{"formula": "Li₃YB₂O₆", "sg": "P2₁/c", "xc": "r²SCAN", "electrons per atom (filled shells, Y 4d)": 1.1, "band centre from the valence band top (filled shells, Y 4d) [eV]": -2.80, "electrons per atom (filled shells, B 2p)": 1.0, "band centre from the valence band top (filled shells, B 2p) [eV]": -4.05, "electrons per atom (filled shells, O 2p)": 5.0, "band centre from the valence band top (filled shells, O 2p) [eV]": -2.38}
{"formula": "T-TaYO₄", "xc": "HSE06", "calculated least direct gap [eV]": 6.38, "calculated band gap with spin-orbit coupling [eV]": 6.08, "calculated least direct gap with spin-orbit coupling [eV]": 6.36, "experiment": "TaYO4 (C2/c): band gap = 5.0 eV (transmittance); TaYO4 (phase not stated): optical gap = 5.0 eV (luminescence excitation spectrum)"}
{"formula": "Mg7In3", "sg": "C2/m", "xc": "r²SCAN", "remark": "metallic, and in good metals electrons carry most of the heat", "bulk over shear modulus": 2.05, "longitudinal sound speed [km/s]": 4.41, "transverse sound speed [km/s]": 2.40, "mean sound speed [km/s]": 2.67, "Debye temperature [K]": 283, "minimum lattice thermal conductivity [W/(m K)]": 0.65}
{"formula": "TaRhNiO₆", "sg": "P4₂nm", "xc": "HSE06", "calculated band gap [eV]": 1.16}